Compound	Space group	System	Functional	Remark	Result	experiment
Ge6STe5	C2/m	-	MACE-MPA-0 (machine-learned potential)	-	shear modulus (Hill average) 31.22 GPa; Young's modulus (Hill average) 77.55 GPa; Poisson's ratio (Hill average) 0.242; longitudinal speed of sound in a polycrystal 3.942 km/s; transverse speed of sound in a polycrystal 2.300 km/s; elastic Debye temperature 256.6 K	-
Hg3Zn5S6Te2	P3m1	uniaxial strain ε = -1% along [0001]	HSE06	-	computed band gap 0.68 eV	-
Pd2Cd	C2/m	on the lattice of Pd2In	optB86b-vdW	-	computed band gap 0.00 eV	-
Ti4O5	I4/m	uniaxial strain ε = +1% along [001]	HSE06	-	density of states within about 0.2 eV of the Fermi level 0.265 states/eV per atom; energy relative to the unstrained cell 1.383 meV/atom; uniaxial stress, positive in tension 4.429 GPa	-
MgSc2Ru	P4/mmm	-	PBEsol	-	volume 19.7 Å³ per atom	-
PdFeCl4	I-4	↑↑ spin arrangement	HSE06	-	net magnetic moment 0.67 μB per atom	-
MgNb2O6	P-31m	-	vdW-DF3-opt1	-	computed band gap 3.09 eV	MgNb2O6 (Pbcn): optical gap 4.2 eV (single crystal, 15 K, optical absorption edge)
BeMnSe2	I-42d	-	HLE17	-	hole mass (harmonic mean over directions) 0.762 m_e; largest spin moment on one atom 4.461 μB	-
copper molybdate-III	-	biaxial ε_∥ = +2%, (001) plane	HSE06	-	net magnetic moment 0.17 μB per atom	-
C12H8AgN5O3	C2	-	PET-OMat-S+D3(BJ) (machine-learned potential)	-	volume 10.8 Å³ per atom	volume 11.46 Å³/atom (293 K, diffraction)
FePtAl2	P4/mmm	-	LDA	-	elastic Debye temperature 445.4 K	-
Ba2SnBi2	Cmc21	-	PET-OMat-S (machine-learned potential)	-	formation energy -0.67 eV per atom	-
YSc3In2N6	Amm2	biaxial ε_∥ = -1.2%, (001) plane	r2SCAN	doubtful: two programs disagree under PBEsol	hole mass (harmonic mean over directions) 0.668 m_e	-
Tl3PoF	Pm-3m	-	LDA	-	bulk modulus 43 GPa	-
ZrTi2S	Cmcm	-	r2SCAN+SOC	-	volume 16.4 Å³ per atom	-
Ti5Cu6Al	Immm	biaxial ε_∥ = -0.8%, (010) plane	CHGNet 0.3.0 (machine-learned potential)	-	energy relative to the unstrained cell 0.177 meV/atom; mean in-plane stress, positive in tension -0.258 GPa	-
Sr2CaBr6	C2/m	-	HSE06+D3	-	volume 34.6 Å³ per atom	-
Fe5CoPd4	Cmmm	-	SCAN+rVV10	-	density of states within about 0.2 eV of the Fermi level 0.647 states/eV per atom; spin polarisation near the Fermi level -63.43 %; largest spin moment on one atom 3.174 μB	-
Cu2NbVO6	R3	uniaxial strain ε = -1.5% along [0001]	PBEsol	-	volume 10.3 Å³ per atom	-
PbBi2S4	R-3m	(0001)-plane biaxial strain: -3%, cell clamped out of plane	r2SCAN+rVV10	-	energy relative to the unstrained cell 19.70 meV/atom; mean in-plane stress, positive in tension -4.209 GPa	-
Co3PtNi2	P3m1	-	LDA	-	density of states within about 0.2 eV of the Fermi level 1.135 states/eV per atom; spin polarisation near the Fermi level -68.49 %; largest spin moment on one atom 1.718 μB; orbital moment of the most magnetic element 0.074 μB	-
Ag2CdSnSTe3	Cc	-	PET-OMat-S (machine-learned potential)	-	shear modulus (Hill average) 12.70 GPa; Young's modulus (Hill average) 34.23 GPa; highest zone-centre vibration of the computed cell 272.8 cm⁻¹; energy relative to the Cm order with 67% unlike pairs 1.412 meV/atom; Poisson's ratio (Hill average) 0.348; longitudinal speed of sound in a polycrystal 3.131 km/s	-
HfOI2	R3m	under 0.5 GPa	r2SCAN+D3(BJ)	-	volume 23.5 Å³ per atom	-
C6H18SSi2	C2/c	under 2 GPa	HSE06+D3	-	computed band gap 6.44 eV	-
InGa3N2As2	P3m1	-	PBEsol	-	formation energy -0.12 eV per atom	-
TaFe6Ga	P4/mmm	-	PBEsol+DMFT	-	largest lasting moment of a d shell in the paramagnet 1.574 μB; largest instantaneous moment of a d shell 2.196 μB	-
Hf4Mn	I4/m	-	r2SCAN+rVV10	-	volume 19.4 Å³ per atom	-
Zn2GaAl	Pmma	-	MACE-MPA-0 (machine-learned potential)	-	shear modulus (Hill average) 6.45 GPa; Young's modulus (Hill average) 18.78 GPa; Poisson's ratio (Hill average) 0.455; longitudinal speed of sound in a polycrystal 3.696 km/s; transverse speed of sound in a polycrystal 1.058 km/s; elastic Debye temperature 141.4 K	-
IrCo5Ag2	Amm2	uniaxial strain ε = +1% along [001]	HISS	-	computed band gap 0.00 eV	-
LuNi5	P6/mmm	-	r2SCAN	doubtful: it includes the strain energy of another functional's geometry	formation energy -0.31 eV per atom	-
SnIn2GeP4	Fmm2	biaxial ε_∥ = +1.5%, (001) plane	HSE06	-	computed band gap 0.00 eV	-
CBrN	I4mm	under 2 GPa	rev-vdW-DF2	-	volume 21.4 Å³ per atom	-